First-principles data

Calculations on KCr₂OsO₆ in No. 182 with r2SCAN+U yield a formation enthalpy of -1.93 eV per atom.
With r2SCAN, we obtain for the (001) facet of antimony dioxide (SbO₂) in No. 2 a specific surface energy of 0.45 J m⁻².
Calculations on ZnMnCrTe3 in P1 with r2SCAN+rVV10 yield a cell volume per atom of 24.9 Å^3/atom.
Calculations on Na₃VH₆(100) surface in No. 14 with r2SCAN+rVV10 yield a specific surface energy of 0.48 J m⁻².
With r2SCAN, we obtain for Ti₃WN₆ in No. 8 a formation enthalpy of -1.26 eV per atom.
With r2SCAN+U, we obtain for TlNiInI6 in P-1 a largest site-resolved magnetic moment of 1.54 Bohr magnetons, a magnetization of 0.00 T and an energy of the lowest non-ferromagnetic order relative to the ferromagnetic state of -1 meV per magnetic atom.
Calculations on Bi2Tc2O7 in Fd-3m with r2SCAN+rVV10 yield a largest site-resolved magnetic moment of 1.56 Bohr magnetons, a magnetization of 0.00 T and an energy of the lowest non-ferromagnetic order relative to the ferromagnetic state of -142 meV per magnetic atom.
With r2SCAN+rVV10, we obtain for ZrSi2S6 in P21/c a computed min. direct gap of 1.27 eV.
Calculations on Tm3ScS6 in F222 with HSE06 (remark: 4f levels left out) yield a computed E_g of 2.48 eV.
With r2SCAN+U, we obtain for Al₃CrO₆ in No. 146 a largest site-resolved magnetic moment of 2.42 Bohr magnetons, a magnetization of 0.00 T and an energy of the lowest non-ferromagnetic order relative to the ferromagnetic state of -1.6 meV per magnetic atom.
With r2SCAN+rVV10, we obtain for rock-salt InSb in Fm-3m a computed E_g of 0.00 eV. As measured, InSb (zinc blende, F-43m) has a band gap of 0.17 eV (300 K, FTIR transmittance).
With r2SCAN, we obtain for C₇HN(001) surface in No. 62 a specific surface energy of 0.13 J m⁻².
With r2SCAN, we obtain for yttrium oxide carbodiimide (Y₂O₂(CN₂)) in No. 71 a rigidity modulus of 22 GPa and a Young's modulus E of 63 GPa.
Calculations on Ra₂BaWO₆(311) surface in No. 225 with r2SCAN yield a specific surface energy of 0.56 J m⁻².
Calculations on Na₄WSe₄S in No. 2 with r2SCAN yield a formation enthalpy of -0.95 eV per atom.
With r2SCAN, we obtain for monoclinic Cu2GeS3 in Cc a density ρ of 4.48 g/cm³, a signed distance to the hull of all other phases (positive above) of 9 meV atom⁻¹ and a cohesive energy E_c of 3.83 eV per atom. Measurements on Cu2GeS3 (Cc) find a density of 4.36 g/cm³.
Calculations on TiZnSn6 in Fm-3m with r2SCAN yield a largest site-resolved magnetic moment of 1.45 Bohr magnetons, a magnetization of 0.00 T, a magnitude of the spin polarisation of the Fermi-level density of states of 0.00 % and an energy of the lowest non-ferromagnetic order relative to the ferromagnetic state of -52 meV per magnetic atom.
With HSE06, we obtain for Ba₂SrIrO₆ in No. 12 a computed E_g of 1.92 eV.
Calculations on the (202̄1) facet of nickeline (nickel monoarsenide) in No. 194 (nonmagnetic calculation) with r2SCAN yield a specific surface energy of 0.91 J m⁻².
Calculations on LaGa₃O₆ in No. 146 with r2SCAN yield a formation enthalpy of -2.34 eV per atom.
With r2SCAN, we obtain for Ti₃MoC₄ in No. 166 a formation enthalpy of -0.75 eV per atom.
Calculations on fluorite-type LaH2 in Fm-3m (reaction: release_H2) with the RPA on a reaction (on r2SCAN's orbitals) yield a reaction energy for H₂ release in the random phase approximation of 1.98 eV per molecule.
Calculations on Cu₂RuO₄ in No. 10 with r2SCAN yield a formation enthalpy of -0.86 eV per atom.
Calculations on AlSbO₃S in No. 148 with r2SCAN+rVV10 yield a computed E_g of 1.85 eV.